Simulation summary

[r2SCAN+rVV10] In3AsSe6 (space group P-1): volume = 27.3 Å³/atom
[r2SCAN+U] LaTi2O5 (space group Pmmn): volume = 13.5 Å³/atom
[r²SCAN] Sc0.65Ga0.35TaO4 (space group P2/c), random substitutional alloy: volume = 11.3 Å³/atom
[r2SCAN+rVV10] Sr4Ir (space group Cmce): volume = 44.0 Å³/atom
[r2SCAN+rVV10] In0.745Sb0.255P (space group F-43m), random alloy (remark: The cell didn't keep the structure that is given, since its atoms moved up to 1.5 Å from their sites, so its values are those of a distorted form): volume = 25.7 Å³/atom
[r²SCAN] SrON (space group I4/mmm), random substitutional alloy: volume = 15.0 Å³/atom
[r²SCAN] CuCrSe2 (space group R3m): volume = 19.1 Å³/atom; vs experiment: volume = 18.89 Å³/atom (diffraction)
[r2SCAN+U] GdFe0.5V0.5O3 (space group Pnma), random substitutional alloy: volume = 11.5 Å³/atom
[r²SCAN] YCuO3 (space group Pnma): volume = 11.2 Å³/atom
[r2SCAN+rVV10] NiS2 (space group R-3m): volume = 16.8 Å³/atom; vs experiment: NiS2 (Pa-3): volume = 15.24 Å³/atom (135 K, diffraction)
[r2SCAN+U] Ba2MnO3 (space group C2/c): volume = 17.8 Å³/atom; vs experiment: Ba2MnO3 (Cc): volume = 17.88 Å³/atom (diffraction)
[r2SCAN+rVV10] Pb0.933Ge0.067Se (space group Fm-3m), random alloy: volume = 28.7 Å³/atom
[r²SCAN] Zn2MoO4(Se0.7Te0.3O3) (space group P21), random substitutional alloy: volume = 14.0 Å³/atom
[r2SCAN+rVV10] CaInI2Br (space group P21/m): volume = 38.7 Å³/atom
[r²SCAN] Nb3.75Ta1.25Si3 (space group I4/mcm), random substitutional alloy: volume = 16.0 Å³/atom
[r2SCAN+rVV10] ScOBr (space group Pmmn): volume = 20.1 Å³/atom; vs experiment: volume = 20.36 Å³/atom (293 K, diffraction)